r²SCAN+rVV10 run on tetragonal calcium tin telluride (Ca4SnTe5) (I4/mmm) finished: shear modulus of elasticity = 27 GPa, modulus of elasticity = 67 GPa
r²SCAN run on trigonal Mg2YCa3C6P4 (P3m1) finished: shear modulus of elasticity = 53 GPa, modulus of elasticity = 132 GPa
r²SCAN run on trigonal scandium aluminum nitride (ScAl3N4) (P3m1) finished: shear modulus of elasticity = 114 GPa, modulus of elasticity = 287 GPa
r²SCAN+rVV10 run on monoclinic GeSiB5 (C2/m) finished: shear modulus of elasticity = 142 GPa, modulus of elasticity = 331 GPa
r²SCAN run on hexagonal nickel tin arsenide (Ni2SnAs) (P-6m2) finished: shear modulus of elasticity = 47 GPa, modulus of elasticity = 126 GPa
r²SCAN run on cubic SrVO3 (Pm-3m) finished: shear modulus of elasticity = 114 GPa, modulus of elasticity = 288 GPa [measured: shear modulus 90 GPa, Young's modulus 224 GPa]
r²SCAN run on monoclinic thulium sulfide (Tm3S4) (C2/m) finished: shear modulus of elasticity = 36 GPa, modulus of elasticity = 94 GPa
r²SCAN+rVV10 run on monoclinic Ti2SeS3 (C2/m) finished: shear modulus of elasticity = 28 GPa, modulus of elasticity = 68 GPa